| Formula | Space group | Case | Theory | Volume [Å³/atom] | observed |
|---|---|---|---|---|---|
| tetragonal LaInN₂ | P4/mmm | at 12 gigapascals | PBEsol+D3 | 14.4 | - |
| cubic CoFe₂O₄ | Fd-3m | at 20 gigapascals | rigid-ion Morse (force field) | 9.4 | - |
| Sn2GeTe3 | P-3m1 | - | PBE | 31.5 | - |
| tetragonal ordered SrHf₀.₅Zr₀.₅O₃ | P4/mcc | - | MACE-MPA-0 (machine-learned potential) | 14.2 | - |
| zincblende MgS | - | - | LDA | 21.9 | MgS (Fm-3m): volume = 17.61 Å³/atom (diffraction) |
| rhombohedral perovskite LaAlO₃ | - | at 9 gigapascals | SevenNet-l3i5 (machine-learned potential) | 10.7 | LaAlO3 (R-3c) at ambient pressure: volume = 10.85 Å³/atom (diffraction) |
| tetragonal WO₃ | P4/nmm | - | PET-MAD-S 1.6 (machine-learned potential) | 13.9 | volume = 13.83 Å³/atom (diffraction) |
| monoclinic Cr₃Te₄ | - | biaxially strained by -1% in the (010) plane | PET-OMat-S (machine-learned potential) | 24.6 | - |
| orthorhombic ordered Sn₀.₅Ge₀.₅ | Pmna | - | GFN1-xTB (tight binding) | 28.3 | - |
| Ge5C3 | P-43m | +1% uniaxial strain along [001] | GFN1-xTB (tight binding) | 15.4 | - |
| cubic CoZnCr₄O₈ | F-43m | - | rigid-ion Morse (force field) | 10.5 | - |
| cubic RuCu₂Al | F-43m | - | SevenNet-0 (machine-learned potential) | 12.8 | - |
| trigonal HfTi₂W₃N₆ | P3m1 | - | r2SCAN | 10.2 | - |
| monoclinic TiMo₃Ge₈ | Pm | - | PET-OMAD-S (machine-learned potential) | 15.6 | - |
| monoclinic InGa₂Al₃N₆ | Cm | - | PBEsol | 11.5 | - |
| TiVO3 | R3c | - | PET-OMat-S (machine-learned potential) | 10.9 | - |
| rhombohedral ordered Si₀.₅Sn₀.₅ | R3m | - | GFN1-xTB (tight binding) | 27.5 | - |
| hexagonal Pb₃C₂Ge | P6₃mc | - | PBEsol | 22.4 | - |
| monoclinic PtCu₃ | C2/m | - | MEAM (force field) | 12.8 | - |
| monoclinic Zr₃SiO₈ | P2/m | at 10 gigapascals | PBEsol | 11.0 | - |
| tetragonal V₅GaC₂ | I4/mcm | - | PBE | 11.1 | - |
| tetragonal W₆RhPt | P4/mmm | biaxially strained by +2% in the (001) plane | r2SCAN | 15.7 | - |
| monoclinic ordered Si₀.₅Ge₀.₂₅Sn₀.₂₅ | Pm | biaxially strained by +3% in the (010) plane | PBE | 26.0 | - |
| trigonal GeSi₅C₅Sn | P3 | - | PBE | 12.8 | - |
| wurtzite AlN | P63mc | - | PBE | 10.7 | volume = 10.43 Å³/atom (diffraction) |
| orthorhombic RuRhCo₂ | Cmmm | biaxially strained by +1.6% in the (001) plane | PBEsol | 12.1 | - |
| trigonal ordered AlP₀.₂₅As₀.₅Sb₀.₂₅ | P3m1 | - | GFN1-xTB (tight binding) | 22.4 | - |
| CoFe | P-6m2 | - | PBE | 10.3 | CoFe (Pm-3m): volume = 11.66 Å³/atom (diffraction) |
| monoclinic Nb₈CN₇ | C2/m | uniaxially strained by -0.5% along [100] | PET-OMAD-S (machine-learned potential) | 10.5 | - |
| MgZn3O4 | Pmm2 | -0.75% biaxial strain in the (001) plane | BLYP+D3 | 12.4 | - |
| orthorhombic ordered Na₀.₅Li₀.₅C | Imm2 | - | PBEsol | 15.0 | - |
| cubic ordered BaZr₀.₅Ti₀.₅O₃ | Fm-3m | biaxially strained by +1% in the (001) plane | LDA | 13.4 | - |